Computed values

ordered W0.5Mo0.5Se2 (P-6m2, No. 187), -3.6% biaxial strain in the (0001) plane, other dimensions held
functional: HSE06@PBE
remark: doubtful: the step to a band edge, which was taken from another method's bands, may not hold here
theoretical band gap: 1.29 eV
expt.: W0.5Mo0.5Se2 (monolayer, P63/mmc): optical gap 1.57 eV (monolayer, 300 K, photoluminescence)

CaPbTi2O6 (I-42m, No. 121)
functional: PBE
theoretical band gap: 1.86 eV

CuBr (Pa-3), at 6 GPa
functional: HSE06
theoretical band gap: 1.90 eV
expt.: CuBr (γ, F-43m) at ambient pressure: band gap 2.91 eV (298 K, direct)

Hf2P3I3 (Pm, No. 6), +2% biaxial strain in the (001) plane
functional: SCAN
theoretical band gap: 0.24 eV

KC (I41/acd)
functional: LDA
theoretical band gap: 3.20 eV

WC3O8 (C2), at 8 GPa
functional: PBEsol
theoretical band gap: 0.00 eV

Li2TaNbO6 (P4/mmm, No. 123)
functional: HSE06@PBE
theoretical band gap: 3.43 eV

Mg14CdSb (P-6m2, No. 187)
functional: optB88-vdW
theoretical band gap: 0.00 eV

AuCuSn2 (R-3), +1% biaxial strain in the (0001) plane
functional: PBE+D3(BJ)
theoretical band gap: 0.00 eV

rutile-type zirconium dioxide (P42/mnm, No. 136), +2.4% biaxial strain in the (001) plane
functional: GLLB-SC
theoretical band gap: 6.49 eV
expt.: unstrained ZrO2 (phase not stated): band gap 5.8 eV (indirect)

antifluorite lithium oxide, -2% biaxial strain in the (111) plane
functional: PBE
theoretical band gap: 4.99 eV
expt.: unstrained Li2O (Fm-3m): band gap 8.0 eV

Zn3In2S6 (P3m1, No. 156), +3.6% biaxial strain in the (0001) plane
functional: r²SCAN+D4
theoretical band gap: 0.73 eV
expt.: unstrained Zn3In2S6 (P3m1): band gap 2.74 eV (powder, diffuse reflectance)

BeTe (beryllium telluride) (F-43m, No. 216)
functional: r²SCAN+D4
theoretical band gap: 2.35 eV
expt.: band gap 2.8 eV

Ta2CuAl5 (P4/mmm, No. 123), on the lattice of Mo2CuAl5
functional: PBEsol
theoretical band gap: 0.00 eV

ordered W0.75Mo0.25O3 (I4mm, No. 107), -2.4% uniaxial strain along [110]
functional: r2SCAN
theoretical band gap: 0.67 eV

Ge3N2P2 (P21/m, No. 11)
functional: HSE03
theoretical band gap: 0.75 eV

Mg2CdZn3O6 (Pmmm, No. 47), +0.8% biaxial strain in the (001) plane
functional: PBE0@PBE
theoretical band gap: 3.27 eV

Sc2InGaO6 (P-3m1, No. 164), -1.5% uniaxial strain along [0001]
functional: WC
theoretical band gap: 1.88 eV

SnGe3Si2N8 (Pm, No. 6)
functional: HSE06@PBE
theoretical band gap: 3.35 eV

Zn10SSe8Te (Cm, No. 8), -3% biaxial strain in the (001) plane, other dimensions held
functional: PBE0@PBE
theoretical band gap: 2.81 eV

Na2SiBrI5 (I4mm, No. 107)
functional: B3LYP
theoretical band gap: 1.38 eV

CuPtNiAl3 (Amm2, No. 38)
functional: r2SCAN
theoretical band gap: 0.00 eV

ordered PbS0.375Se0.625 (P2/m, No. 10)
functional: HSEsol
theoretical band gap: 0.56 eV

Sc2Ge2Te5 (P-3m1), -3% biaxial strain in the (0001) plane
functional: B3LYP
theoretical band gap: 1.25 eV

ordered In0.5Ga0.5S (P-6m2, No. 187)
functional: GW (G₀W₀@PBE)
theoretical band gap: 1.94 eV

GaAlNAs (Pmm2), on the lattice of GaAlNP
functional: SCAN
theoretical band gap: 0.00 eV

Rb3Bi (Fm-3m, No. 225), at 2 GPa
functional: HSE06+D3(BJ)
theoretical band gap: 1.04 eV

Zr2CrCN2 (P-3m1, No. 164)
functional: vdW-DF
theoretical band gap: 0.00 eV

Cs2NaYCl6 (Fm-3m), on the lattice of Cs2NaLaCl6
functional: r2SCAN
theoretical band gap: 5.66 eV

GeTiO3 (R-3, No. 148)
functional: GW (G₀W₀@PBE)
theoretical band gap: 2.69 eV

NbVN2 (Pmmn, No. 59)
functional: PBE
theoretical band gap: 0.00 eV

Ga2NAs (P3m1)
functional: r²SCAN+rVV10
theoretical band gap: 0.00 eV